Calculated properties

| Compound | Space group | Case | Functional | Remark | Result | measured |
|---|---|---|---|---|---|---|
| BaInAlGe2 | No. 156 | - | PBEsol | without LO-TO splitting | top zone-centre optical mode 252 cm-1 | - |
| BaPbSe2 | No. 166 | - | PBEsol | - | static relative permittivity 28.1 | - |
| Y3Ru2Ga | No. 123 | - | PBEsol | - | intrinsic resistivity at 300 K 13.3 micro-ohm cm | - |
| BeZnSi2Sb4 | No. 82 | - | PBEsol | - | lowest zone-centre optic mode frequency (negative when imaginary) 64.26 cm-1 | - |
| CdZn3Se2Te2 | No. 6 | -3.6% biaxial strain in the (010) plane | DD-r2SCANH | - | computed band gap E_g 1.77 eV | - |
| Cu2GaScTe4 | No. 82 | - | DD-RSH-CAM+SOC | - | computed band gap E_g 1.42 eV | - |
| SrPdZn2In | No. 44 | - | r2SCAN | - | D_calc 6.693 g/cm³; average nearest-neighbor distance ⟨d_NN⟩ 2.743 Å; cell parameter a 4.359 Å; unit-cell edge length b 4.389 Å; c-axis lattice parameter 11.40 Å; mean Pd-site bond distance (CN = 5) 2.636 Å | - |
| MoSi2-type Ti2Pd | I4/mmm | -0.75% uniaxial strain along [100] | r2SCAN+SOC | - | density of states N(E) averaged over approximately E_F ± 0.2 eV 0.589 states/eV per atom; average Fermi velocity 4.390 10⁵ m/s; energy relative to the unstrained structure 0.490 meV/atom; uniaxial tensile stress (negative in compression) -1.183 GPa | - |
| RbCrF6 | No. 148 | -1.2% biaxial strain in the (0001) plane | HSEsol | - | magnetic moment 0.12 μ_B/atom | - |
| Ca8SeSTe6 | No. 25 | - | PBEsol | - | volume 36.0 Å^3/atom | - |
| La2Zr2O7 | C2/m | - | r2SCAN | - | volume 18.2 Å^3/atom | La2Zr2O7 (Fd-3m): volume = 14.26 Å³/atom (diffraction) |
| FeB2O4 | No. 15 | - | HSE06 | not the ground state | magnetic moment 0.57 μ_B/atom | - |